First-principles data

the Sr-Pt-Ga compound SrPtGa2 [R-3m] was studied in BEEF-vdW, where its density of states within about 0.2 eV of the Fermi level equals 0.831 states/eV per atom and its mean Fermi velocity equals 4.305 10⁵ m/s.
Within LDA (VWN), titanium vanadium silicide (Ti2VSi2) [P4/mbm] (-1% uniaxial deformation along [110]) is found to have a density of states within about 0.2 eV of the Fermi level of 0.554 states/eV per atom.
Cu2Al [Cmc21] was studied in optB86b-vdW, where its density of states within about 0.2 eV of the Fermi level equals 0.295 states/eV per atom.
the Pd-Au-In compound PdAuIn4 [P4/mmm] was studied in GGA-PBEsol, where its density of states within about 0.2 eV of the Fermi level equals 0.330 states/eV per atom, its Drude plasma energy (mean over directions) equals 7.409 eV, its Drude plasma energy (in the basal plane) equals 7.501 eV, its Drude plasma energy (along c) equals 7.221 eV, its resistivity times mean free path, ρλ (mean over directions) equals 10.70 10⁻¹⁶ Ω m² and its resistivity times mean free path, ρλ (in the basal plane) equals 10.45 10⁻¹⁶ Ω m².
barium copper arsenide (BaCu4As2) [Cmmm] ((100)-plane biaxial strain: +1.2%) was studied in HSE, where its density of states within about 0.2 eV of the Fermi level equals 0.270 states/eV per atom and its mean in-plane stress, positive in tension equals 1.624 GPa.
orthorhombic OsB2 [Pmmn] was studied in AM05, where its density of states within about 0.2 eV of the Fermi level equals 0.203 states/eV per atom.
Within r²SCAN+SOC, Hf2W [I4/mmm] is found to have a density of states within about 0.2 eV of the Fermi level of 1.313 states/eV per atom and a mean Fermi velocity of 3.464 10⁵ m/s.
Within HSE, MgP3 [R-3m] (on the lattice of AlP3) is found to have a density of states within about 0.2 eV of the Fermi level of 0.255 states/eV per atom.
HfZr3CN3 [Pmm2] was studied in LDA (remark: doubtful: the k-mesh, or the interpolation on it, may be too coarse), where its density of states within about 0.2 eV of the Fermi level equals 0.307 states/eV per atom.
the Ta-Rh compound TaRh7 [Fm-3m] was studied in r²SCAN, where its density of states within about 0.2 eV of the Fermi level equals 0.950 states/eV per atom.
NbO (niobium monoxide) [Pm-3m] was studied in GGA-PBEsol, where its density of states within about 0.2 eV of the Fermi level equals 0.373 states/eV per atom, its Drude plasma energy (mean over directions) equals 5.558 eV and its resistivity times mean free path, ρλ (mean over directions) equals 10.02 10⁻¹⁶ Ω m².
the Sc-Co compound Sc4Co [I4/m] ((100)-plane biaxial strain: -0.5%) was studied in MS0, where its density of states within about 0.2 eV of the Fermi level equals 1.096 states/eV per atom.
L12 TaCo3 [Pm-3m] was studied in r²SCAN, where its density of states within about 0.2 eV of the Fermi level equals 0.688 states/eV per atom and its mean Fermi velocity equals 3.051 10⁵ m/s.
Al (aluminum) [Fm-3m] was studied in GGA-PBEsol, where its density of states within about 0.2 eV of the Fermi level equals 0.385 states/eV per atom, its mean Fermi velocity equals 14.91 10⁵ m/s, its Drude plasma energy (mean over directions) equals 12.43 eV and its resistivity times mean free path, ρλ (mean over directions) equals 5.041 10⁻¹⁶ Ω m². In the lab, it shows a plasma energy of 12.5 eV (298 K, intraband Drude strength, optical) and a product of resistivity and mean free path of 7.6 10⁻¹⁶ Ω m² (single crystal, by Fuchs' model, residual resistivity against thickness).
iron gallium silicide (FeGa2Si) [P63/mmc] was studied in vdW-DF3-opt1, where its density of states within about 0.2 eV of the Fermi level equals 0.421 states/eV per atom.
Al2TeS [R3m] was studied in OFR2, where its density of states within about 0.2 eV of the Fermi level equals 0.214 states/eV per atom and its mean Fermi velocity equals 6.021 10⁵ m/s.